Q: What does HSE06+BSE give for Ba₂MgF₆ in I4/mmm (shear strain of +0.75% between the [001] and [100] directions)?
A: The binding energy of the lowest direct exciton is 1.314 eV and the refractive index at 589 nm with excitons is 1.621.

Task: estimate the hybrid DFT (HSE06) result for orthorhombic perovskite SrZrO₃ in Pnma (ε_biax = +2% in the (100) plane) (remark: doubtful).
Answer: hole mass (harmonic mean over directions) 8.832 m_e

Task: estimate the PBEsol+DMFT result for LaCoZn₃ in Pm3̄m.
Answer: largest lasting moment of a d shell in the paramagnet 0.264 μB, largest instantaneous moment of a d shell 1.326 μB and mass enhancement of the quasiparticles 1.270

Task: estimate the SevenNet-l3i5 (machine-learned potential) result for InP in P6₃/mmc.
Answer: volume 21.7 Å³ per atom
In the lab, InP (F-43m) shows a volume of 25.41 Å³/atom (diffraction).

Q: What does GFN1-xTB (tight binding) give for ordered Sn₀.₁₂₅Si₀.₈₇₅ in R3̄m (lattice parameters set to GeSi₇ values)?
A: The density of states within about 0.4 eV of the Fermi level is 0.243 states/eV per atom.

Task: estimate the LDA (VWN) result for MoNi₃ in P6₃/mmc.
Answer: calculated band gap 0.00 eV

Q: What does DFT-PBEsol give for Ir₇Co in I4/mmm?
A: The volume is 13.7 Å³ per atom.

Q: What does r2SCAN+rVV10 give for ZnTi₂Te₄ in C2/m?
A: The volume is 24.5 Å³ per atom.

Task: estimate the PET-MAD-S 1.6 (machine-learned potential) result for V8Ga4BC3 in R3m (-1.6% biaxial strain in the (0001) plane).
Answer: energy relative to the unstrained cell 5.164 meV/atom and mean in-plane stress, positive in tension -4.388 GPa

Q: What does DFT (r2SCAN) give for La₄SbP₂Se in P2/m (lattice parameters set to La₄AsP₂Se values)?
A: The mean distance to the nearest neighbour is 3.010 Å and the mean distance from the Sb site to its 6 nearest neighbours is 3.142 Å.

Q: What does EAM (force field) give for Ta₃Ni in Pm3̄n?
A: The lowest optical phonon at the zone centre (negative if imaginary) is 39.00 cm⁻¹.

Task: estimate the DFT (r2SCAN) result for ScAuLiAl in F-43m.
Answer: formation energy -0.71 eV per atom